DFT results

Ca2MgO3 (P-3m1), P_O defect (next to 3 Ca and 3 Mg), substituted fraction x = 1/12 by r2SCAN+rVV10 → calculated largest gap near E_F 2.275 eV, calculated HOMO-LUMO gap 0.358 eV
Al2B3N5 (Imm2), Ga_B defect (site 2 of 2), 16.7% Ga-doped by HSE06 → calculated largest gap near E_F 4.324 eV, calculated HOMO-LUMO gap 4.324 eV
BaCuPS4 (I-4) by DD-r2SCANH → calculated largest gap near E_F 3.721 eV, calculated HOMO-LUMO gap 3.721 eV
SrSnS2 (Pmc21), O_S defect (next to 4 Sn and 2 Sr), substituted fraction x = 1/16 by r2SCAN0 → calculated largest gap near E_F 1.049 eV, calculated HOMO-LUMO gap 1.049 eV
Fr4TeO5 (I4) by HSE06 → calculated largest gap near E_F 2.891 eV, calculated HOMO-LUMO gap 2.891 eV
ordered W0.5Mo0.5S0.5Se1.5 (Pmm2) by optB88-vdW → calculated largest gap near E_F 0.923 eV, calculated HOMO-LUMO gap 0.923 eV
chalcopyrite CdGeAs2 (I-42d), C substituting for Ge, 1 in 8 by B1WC (remark: doubtful: the run may have ended in a false, metastable or unconverged electronic or spin state) → calculated largest gap near E_F 0.204 eV, calculated HOMO-LUMO gap 0.204 eV; vs lab value: undoped CdGeAs2 (I-42d): band gap = 0.57 eV
ilmenite-type ZnSiO3 (R-3), Sb_Si defect, substituted fraction x = 1/8 by LDA → calculated largest gap near E_F 2.473 eV, calculated HOMO-LUMO gap 0.000 eV